DFT results

When ScPt2Ga (space group P63/mmc) is calculated with r²SCAN+D3(BJ)-ATM, the volume is 17 Å³ per atom.
When CuIn2AsSe2 (space group I-4m2) is calculated with PBEsol+SOC (remark: without LO-TO splitting), the highest zone-center phonon is 219 cm⁻¹.
When SrZnCuGe₂ (space group I4̄m2, No. 119) is calculated with DFT (PBEsol), the density of states within about 0.2 eV of the Fermi level is 0.234 states/eV per atom, the shear modulus (Hill average) is 45.52 GPa, the Young's modulus (Hill average) is 113.2 GPa, the elastic constant C11 is 142.3 GPa, the elastic constant C12 is 27.67 GPa and the elastic constant C13 is 47.25 GPa.
We ran PET-MAD-S 1.6 (machine-learned potential) on Fr₂NaGaCl₆ (space group Fm3̄m, No. 225) and found that its formation energy is -1.9 eV per atom.
When VRu₂Si (space group P4/mmm, No. 123) is calculated with DFT (PBEsol), the density of states within about 0.2 eV of the Fermi level is 0.685 states/eV per atom, the mean Fermi velocity is 3.671 10⁵ m/s, the shear modulus (Hill average) is 131.6 GPa, the Young's modulus (Hill average) is 341.3 GPa, the elastic constant C11 is 453.3 GPa and the elastic constant C12 is 179.9 GPa.
When TiRhAl₂ (space group P4/mmm, No. 123) is calculated with hybrid DFT (HSE06), the density of states within about 0.2 eV of the Fermi level is 0.463 states/eV per atom and the mean Fermi velocity is 4.935 10⁵ m/s.
We ran SevenNet-l3i5 (machine-learned potential) on Ta₂WIr (space group Fm3̄m, No. 225) and found that its lowest optical phonon at the zone centre (negative if imaginary) is 21.44 cm⁻¹.
We ran vdW-DF on ZrPt₂S₂Se₄ (space group P3m1, No. 156) and found that its volume is 25 Å³ per atom.
When Na2LaO6I (space group R-3) is calculated with DFT (PBEsol), the bulk modulus is 93 GPa.
We ran DFT (r2SCAN) on HgAl₄Sb₄S (space group R3m, No. 160) and found that its calculated smallest direct gap is 0.664 eV.
When Pt2Ni2CuRu3 (space group Fmmm) is calculated with PET-MAD-S 1.6 (machine-learned potential), the lowest optical phonon at the zone centre (negative if imaginary) is 18.94 cm⁻¹.
We ran DFT (PBEsol) on MgZnPoTe (space group Cc, No. 9) and found that its hole mass (harmonic mean over directions) is 0.219 m_e, its shear modulus (Hill average) is 14.59 GPa, its Young's modulus (Hill average) is 38.95 GPa, its Poisson's ratio (Hill average) is 0.335 and its longitudinal speed of sound in a polycrystal is 3.264 km/s.
When ordered In₀.₂Al₀.₈Sb₀.₆As₀.₄ (space group R3m, No. 160) (cell parameters taken from GaAl₄Sb₃As₂) is calculated with HISS+SOC, the calculated smallest direct gap is 1.325 eV.
When RbAlIn₂I₆ (space group R3, No. 146) is calculated with hybrid DFT (HSE06), the calculated band gap is 2.6 eV.
When HfCu₄Ga (space group F4̄3m, No. 216) is calculated with hybrid DFT (HSE06), the density of states within about 0.2 eV of the Fermi level is 0.427 states/eV per atom, the elastic constant C11 is 118.9 GPa, the elastic constant C12 is 139.0 GPa and the elastic constant C44 is 63.43 GPa.
When rock-salt HfN (space group Fm-3m) (+1.6% uniaxial strain along [111]) is calculated with vdW-DF3-opt1, the volume is 11 Å³ per atom. Measurements on unstrained HfN (Fm-3m) find a volume of 11.53 Å³/atom (diffraction).